Crystal & Space group & System & experimental value & Functional & Remark & Highest-frequency Γ mode without LO–TO splitting [cm-1] \\
\hline
C1 N1 Sb2 Ti4 & P-3m1 & - & - & PET-OMAD-S (machine-learned potential) & without LO-TO splitting & 598 \\
Se2 Sn1 Te2 W1 & P3m1 & - & - & r2SCAN+rVV10 & without LO-TO splitting & 268 \\
CdZn3Se2Te2 & Pm & -1.2% biaxial strain in the (010) plane & - & DFT (r2SCAN) & without LO-TO splitting & 215 \\
Al1 Bi1 Br1 S4 Sb1 & Cm & -2.4% biaxial strain in (001), no Poisson relaxation & - & MACE-MPA-0+D3(BJ) (machine-learned potential) & without LO-TO splitting & 354 \\
CsBr (cesium bromide) & P63/mmc & in the CsI lattice & unstrained CsBr (Pm-3m): highest zone-centre phonon = 76.39 cm⁻¹ (measured phonon dispersion) & DFT (r2SCAN) & without LO-TO splitting & 66 \\
Ge1 Mg2 O8 Sn1 Zn2 & C2/m & - & - & rigid-ion Morse (force field) & without LO-TO splitting & 816 \\
Mg-La-Pd compound Mg2La2Pd & I4/mmm & (001) in-plane biaxial strain of +1.5% & - & DFT (r2SCAN) & without LO-TO splitting & 210 \\
MgCd3Se3Te & P3m1 & on the lattice of MgZn3Se3Te & - & DFT (r2SCAN) & without LO-TO splitting & 346 \\
Fe-Ni-Cu compound FeNiCu2 & P4mm & - & - & EAM (force field) & without LO-TO splitting & 291 \\
Ca1 Cu2 S2 Se2 Si1 & Fmm2 & - & - & PET-OMAD-S (machine-learned potential) & without LO-TO splitting & 496 \\
MgScCuSn & F-43m & - & - & hybrid DFT (HSE06) & without LO-TO splitting & 222 \\
As1 Ga2 In1 Sb2 & Imm2 & - & - & DFT (r2SCAN) & without LO-TO splitting & 229 \\
cesium gallium bromide Cs4GaBr5 & I4 & - & - & PET-OMat-S (machine-learned potential) & without LO-TO splitting & 125 \\
Bi1 In2 S4 Sb1 & P2/m & - & - & PET-OMAD-S (machine-learned potential) & without LO-TO splitting & 242 \\
Pt-In compound PtIn4 & Pm-3m & - & - & PET-OMat-S (machine-learned potential) & without LO-TO splitting & 220 \\
tungsten gallium carbide W2GaC & R3m & - & - & hybrid DFT (HSE06) & without LO-TO splitting & 693 \\
SrTiP2O8 & C2/m & - & - & PET-OMat-S (machine-learned potential) & without LO-TO splitting & 1138 \\
lanthanum gold oxide LaAuO3 & Ama2 & - & - & DFT (PBEsol) & without LO-TO splitting & 644 \\
Hf2ZrS3Se3 & P3m1 & - & - & rVV10 & without LO-TO splitting & 310 \\
cesium rubidium telluride CsRbTe & P4/nmm & +3% biaxial strain in (001), no Poisson relaxation & - & PBEsol+D3(BJ)-ATM & without LO-TO splitting & 81 \\
ordered Zn0.25Hg0.75S & Amm2 & in the ZnHg3Se4 lattice & - & DFT-LDA & without LO-TO splitting & 262 \\
As2 B5 P2 Sb1 & R3m & - & - & DFT (PBEsol) & without LO-TO splitting & 766 \\
scandium indium gallium nitride Sc2InGaN4 & P2/m & - & - & DFT (r2SCAN) & without LO-TO splitting & 667 \\
Pd-Fe-Ag compound Pd3FeAg2 & P4/mmm & - & - & EAM (force field) & doubtful: it relaxed to a cell whose proportions differ from the given one's by over 8%; without LO-TO splitting & 239 \\
lanthanum yttrium oxide La3YO & Pm-3m & P = 2 GPa & - & DFT (r2SCAN) & without LO-TO splitting & 288 \\
Cu3TaS3Te & R3m & - & - & hybrid DFT (HSE06) & without LO-TO splitting & 427 \\
CdGaAsS & R3m & - & - & hybrid DFT (HSE06) & without LO-TO splitting & 314 \\
platinum silicide PtSi2 & Fm-3m & - & - & PET-OMat-S (machine-learned potential) & without LO-TO splitting & 267 \\
Pb5 S1 Se3 Te1 & I4mm & -2.25% uniaxial deformation along [001], cell otherwise fixed & - & DFT (r2SCAN) & without LO-TO splitting & 198 \\
CuSiP2 & I-42d & - & - & DFT (r2SCAN) & without LO-TO splitting & 466 \\
Cs1 H2 Rb1 S2 & Pm & (100) in-plane biaxial strain of -0.75% & - & PET-OMat-S (machine-learned potential) & without LO-TO splitting & 2598 \\
manganese gallium germanide MnGaGe & P4/nmm & (100) in-plane biaxial strain of -3.6% & - & DFT (r2SCAN) & without LO-TO splitting & 285 \\